According to MACE-MPA-0 (machine-learned potential), cubic LiIn2Sn (Fm-3m, cubic) (remark: doubtful: the cell is unstable against strain in DFT) has a C11 of 31.36 GPa, a C12 of 38.10 GPa and a C44 of 2.89 GPa.
According to r²SCAN, orthorhombic NaAgSe (Pnma, orthorhombic) (at 8 GPa) has an atomic volume of 18.7 Å^3/atom.
According to AM05, BaSrRu2O6 (Amm2) (+4.5% shear strain between [001] and [010]) has an electronic density of states near the Fermi level (within about 0.2 eV) of 0.602 states/eV per atom.
At the r²SCAN level, orthorhombic ordered TiSi0.75Ge0.25 (Cmmm, orthorhombic) ([010], [001] shear strain component = +2.4%) shows an electronic density of states near the Fermi level (within about 0.2 eV) of 0.492 states/eV per atom.
At the PBEsol level, Cs3Bi7Se12 (Cm) (+2% uniaxial strain along [100]) shows a unit-cell parameter a of 27.75 Å, a unit-cell parameter b of 4.184 Å, a lattice parameter c of 13.05 Å, a ρ of 6.464 g/cm3, an average nearest-neighbor distance ⟨d_NN⟩ of 2.951 Å and a shortest bond length from Se to its first coordination sphere of 2.787 Å. Experiment gives Cs3Bi7Se12 (Cm) a = 27.733, b = 4.177, c = 13.286 Å (293 K, X-ray diffraction, on the paper's own axes).
According to PET-OMat-S (machine-learned potential), tetragonal La6AlSn (P4/mmm, tetragonal) has a formation energy per atom of -0.33 eV/atom.
According to GFN1-xTB (tight binding), tetragonal ordered InAs0.5P0.5 (P-4m2, tetragonal) (-1.2% isotropic strain within the (001) plane) has an atomic volume of 27.0 Å^3/atom.
According to PBEsol, monoclinic ScYAl2N4 (P2/m, monoclinic) has a unit-cell parameter a of 5.320 Å, a unit-cell parameter b of 3.118 Å, a lattice parameter c of 5.400 Å, a ρ of 4.801 g/cm3, an average nearest-neighbor distance ⟨d_NN⟩ of 2.142 Å and an interaxial angle β in the conventional cell of 109.7 deg.